{"formula": "chalcopyrite cadmium silicon phosphide", "xc": "BEEF-vdW", "atomic volume [Å^3/atom]": 21.8}
{"formula": "B1 lithium chloride", "xc": "HSEsol", "Γ-point TO mode frequency [cm-1]": 204, "experimental value": "zone-centre TO phonon 191 cm⁻¹ (table mostly at 300 K)"}
{"formula": "alpha-manganese sulfide", "sg": "Fm-3m", "case": "geometry optimized with r2SCAN", "xc": "G0W0 from r2SCAN+U", "calculated band-gap energy [eV]": 3.57}
{"formula": "rocksalt calcium selenide", "sg": "Fm-3m", "xc": "HSE06+D3", "formation energy [eV atom⁻¹]": -2.34, "experimental value": "formation enthalpy -368.4 kJ/mol"}
{"formula": "rock-salt BaSe", "sg": "Fm-3m", "xc": "DFT-r2SCAN", "optical dielectric constant": 4.75, "experimental value": "electronic permittivity 4.9 (rock-salt)"}
{"formula": "rhombohedral arsenic", "xc": "vdW-DF2", "remark": "it relaxed far from the starting structure", "B0 [GPa]": 21, "experimental value": "bulk modulus 63.1 GPa (298 K)"}
{"formula": "zincblende copper(I) bromide", "xc": "HSEsol", "remark": "without LO-TO splitting", "maximum zone-center phonon frequency (no LO-TO splitting) [cm-1]": 143, "experimental value": "highest zone-centre phonon 138 cm⁻¹ (single crystal, 80 K, Raman)"}
{"formula": "AlB2-type magnesium diboride", "xc": "SCAN, Reuss's bound, as under hydrostatic pressure", "B0 [GPa]": 151, "experimental value": "bulk modulus 143.9 GPa (ceramic, resonant ultrasound spectroscopy)"}
{"formula": "zinc chromite (ZnCr2O4)", "sg": "Fd-3m", "xc": "AM05", "spin magnetic moment of Cr [Bohr magnetons]": 2.29}
{"formula": "orthorhombic lanthanum indate", "xc": "r2SCAN+D4", "formation energy [eV atom⁻¹]": -2.85}
{"formula": "CuB2O4", "sg": "I-42d", "xc": "DFT-PBE", "atomic volume [Å^3/atom]": 9.1, "experimental value": "volume 8.82 Å³/atom (diffraction)"}
{"formula": "Ca4Al6WO16", "sg": "I-43m", "xc": "revPBE", "B0 [GPa]": 78, "experimental value": "Ca4Al6WO16 (sodalite type): bulk modulus 59 GPa"}